crystal & symmetry & system & theory & remark & result & experiment \\
\hline
Ge4SSe3 & Pm & -2.4% biaxial strain in the (001) plane, other dimensions held & rev-vdW-DF2 & doubtful: the gap is so narrow that the bands may be inverted & hole mass (harmonic mean over directions) 0.284 m_e & - \\
full-Heusler AlTaFe2 & Fm-3m & - & DFT (PBEsol) & - & calculated smallest direct gap 0.287 eV & - \\
InAlO3 & R3, rhombohedral & - & DFT (PBEsol) & - & lattice constant a 5.254 Å; lattice constant c 13.63 Å; density 5.803 g/cm³; mean distance to the nearest neighbour 1.956 Å; shortest distance from O to its first shell of neighbours 1.902 Å; longest distance from O to its first shell of neighbours 2.180 Å & - \\
Ta4MoC5 & R-3m, rhombohedral & - & BLYP & - & density of states within about 0.2 eV of the Fermi level 0.366 states/eV per atom & - \\
ordered Ta0.5Nb0.5N & P-6m2, hexagonal & - & RPBE & - & formation energy -0.99 eV per atom & - \\
ScSbSeTe2 & - & 2D slab & DFT (PBE) & doubtful & ionization energy 5.73 eV & - \\
zinc-blende CdTe & F-43m & -1.2% biaxial strain in the (001) plane & bond-order (force field) & - & volume 33.7 Å³ per atom & unstrained CdTe (F-43m): volume = 34.01 Å³/atom (diffraction) \\
Co3Ni4Ge4 & P3m1 & - & DFT (PBEsol) & - & volume 11.9 Å³ per atom & - \\
K3TaNb2O9 & Cm & +2% biaxial strain in the (100) plane, other dimensions held & DFT (PBEsol) & - & electron effective mass 0.68 electron masses & - \\
ordered Ba0.5Sr0.25Ca0.25TiO3 & I4/mmm, tetragonal & - & DFT (PBEsol) & - & lattice constant a 7.867 Å; lattice constant c 7.834 Å; density 5.382 g/cm³; mean distance to the nearest neighbour 2.120 Å; shortest distance from Ca to its first shell of neighbours 2.712 Å; longest distance from Ca to its first shell of neighbours 2.836 Å & - \\
CaSnZr2O6 & P4/mmm & - & WC & doubtful & hole mass (harmonic mean over directions) 1.799 m_e & - \\
4H-Au & P63/mmc, hexagonal & +1.5% uniaxial deformation along [0001], cell otherwise fixed & TPSS & - & calculated band gap 0.00 eV & unstrained Au (Fm-3m): band gap = 0 eV (a metal, no gap) \\